Computed values

- tetragonal Ga₂MoWO₈F₂ (P-4m2, No. 115), +1.6% uniaxial strain along [100]: HSE06 average volume per atom 13.3 Å³/atom
- orthorhombic CoNiGe₂ (Pmc2₁, No. 26): N12 (remark: doubtful: it relaxed to a cell whose proportions differ from the given one's by over 8%) average volume per atom 12.7 Å³/atom
- tetragonal Nb₃Au₂ (I4/mmm, No. 139), +2.4% biaxial strain in the (001) plane: MACE-MPA-0 (machine-learned potential) average volume per atom 18.3 Å³/atom [experiment: unstrained Nb3Au2 (I4/mmm): volume = 17.34 Å³/atom (diffraction)]
- ScZrP (P4/nmm): r²SCAN average volume per atom 19.0 Å³/atom
- rhombohedral CaLa₂Au (R-3m, No. 166): PET-OMat-S (machine-learned potential) average volume per atom 37.0 Å³/atom
- tetragonal Y₃Au₂Ga (P4/mmm, No. 123): PET-OMat-S (machine-learned potential) average volume per atom 23.2 Å³/atom
- rhombohedral BaAu₃Si (R3m, No. 160): PET-MAD-S 1.6 (machine-learned potential) average volume per atom 23.5 Å³/atom
- hexagonal Y₃CuGa₂Al₃ (P-62m, No. 189): r²SCAN average volume per atom 19.8 Å³/atom
- trigonal ScAgTe₂ (P-3m1, No. 164): r²SCAN average volume per atom 26.5 Å³/atom
- cubic Sn₃MnO (Pm-3m, No. 221): MACE-MPA-0 (machine-learned potential) average volume per atom 21.2 Å³/atom
- tetragonal LaRuRhP₂ (I-4m2, No. 119): GGA-PBEsol average volume per atom 17.2 Å³/atom
- HfAu5 (P-62m): HSE06 average volume per atom 17.9 Å³/atom
- Ti2InC (P63/mmc): PET-OMat-S (machine-learned potential) average volume per atom 15.2 Å³/atom
- tetragonal WRh₆Sn (P4/mmm, No. 123): PET-OMat-S (machine-learned potential) average volume per atom 14.9 Å³/atom
- tetragonal ErZrTi₂P₂ (I4mm, No. 107): HSE12s (remark: doubtful) average volume per atom 17.5 Å³/atom
- triclinic C₂F₆O₃ (P-1, No. 2), at 6 GPa: HSE06+D3(BJ) average volume per atom 9.8 Å³/atom [experiment: C2F6O3 (P-1) at ambient pressure: volume = 12.73 Å³/atom (diffraction)]